Computed values

## Zr2Nb2CoIrSi4 (C222)
PBEsol results
K_0: 177 GPa

## Ga2Al3P5 (I-4m2, No. 119)
r2SCAN results
volumetric mass density: 3.047 g/cm3
average distance from each atom to its closest neighbor: 2.368 Å
lattice parameter along the a axis: 3.870 Å
lattice parameter c: 27.31 Å
average nearest-neighbor distance at the 4-coordinate P site: 2.368 Å

## ZrTiTa2Mo6 (Amm2, No. 38)
SCAN+rVV10 results
calculated VBM–CBM gap: 0.00 eV

## Hg5SSe4 (I-4m2, No. 119)
Stillinger-Weber (force field) results
min. optical phonon freq. at Γ (imag. as negative): 35.99 1/cm

## TiNb2Mo (Fm-3m, No. 225)
OFR2 results
electronic density of states near the Fermi level (within about 0.2 eV): 1.486 states/eV per atom
mean magnitude of the group velocity on the Fermi surface: 4.430 10⁵ m/s

## Pb2AlTaO6 (P4/mmm, No. 123)
MACE-MPA-0 (machine-learned potential) results
min. optical phonon freq. at Γ (imag. as negative): -44.09 1/cm

## HfTiIn (P4/nmm)
HISS results
calculated VBM–CBM gap: 0.00 eV

## InGaY4N6 (Cm, No. 8)
r2SCAN results
effective mass of electrons: 0.27 m_0

## CaZnO2 (P3121, No. 152)
BEEF-vdW results
hole eff. mass (directional harmonic avg.): 3.445 m_0
G_VRH: 23.40 GPa
VRH Young's modulus: 65.00 GPa
c11: 141.5 GPa
c12: 106.1 GPa

## LaIrSi3 (I4mm)
PBEsol results
electronic density of states near the Fermi level (within about 0.2 eV): 0.324 states/eV per atom

## TiZr2Ru (I4/mmm)
GAM results
average volume per atom: 19.0 A^3/atom

## Ta5WLi4 (Cmmm, No. 65)
LDA results
average volume per atom: 16.2 A^3/atom

## KGeF3 (P21/m, No. 11)
PBEsol results
orientationally averaged electronic relative permittivity ε_r,∞: 2.503
direction-averaged n(0): 1.582

## VRuCoPt (Pmmm, No. 47)
HISS results
average volume per atom: 12.5 A^3/atom

## Hg2Zn3SSe4 (R3m, No. 160)
vdW-DF-C09 results
formation energy from the elements: -0.48 eV per atom

## B2 ZrCo (Pm-3m)
HSEsol results
remark: not the ground state
electronic density of states near the Fermi level (within about 0.2 eV): 0.366 states/eV per atom
spin polarization near the Fermi level: 44.59 %
maximum local spin moment: 1.713 μ_B

## Tl2S (P-3m1, No. 164)
PET-MAD-S 1.6 (machine-learned potential) results
average volume per atom: 31.0 A^3/atom
experiment: volume 28.71 Å³/atom (diffraction)

## Sc3InN4 (Pm-3m, No. 221), at a pressure of 7.5 GPa
r2SCAN results
average volume per atom: 11.4 A^3/atom

## rhombohedral BiFeO3 (R3c), -1.5% uniaxial strain along [0001], other dimensions held
MACE-MPA-0 (machine-learned potential) results
remark: without LO-TO splitting
highest-frequency Γ mode without LO–TO splitting: 537 1/cm
experiment: unstrained BiFeO3 (R3c): highest zone-centre phonon 598.84 cm⁻¹ (E mode, highest Raman-active mode)

## Cd3Zn2Se2Te3 (R3m, No. 160), (0001)-plane biaxial strain: +1.5%, cell clamped out of plane
Stillinger-Weber (force field) results
strain energy E_s: 4.815 meV atom⁻¹
average in-plane normal stress (+ tensile, − compressive): 1.742 GPa

## Rb2SCl4IBr (I4mm)
MACE-MPA-0 (machine-learned potential) results
formation energy from the elements: -1.01 eV per atom

## BeCdSe2 (Cm), at 0.5 GPa
r2SCAN results
maximum distance from Cd to its first-shell neighbors: 2.635 Å
ΔV/V_0: -0.780 %

## Au2AlBSe4 (I-4, No. 82)
r2SCAN results
remark: without LO-TO splitting
highest-frequency Γ mode without LO–TO splitting: 523 1/cm

## Ta7NbPt2 (Amm2)
r2SCAN results
formation energy from the elements: -0.24 eV per atom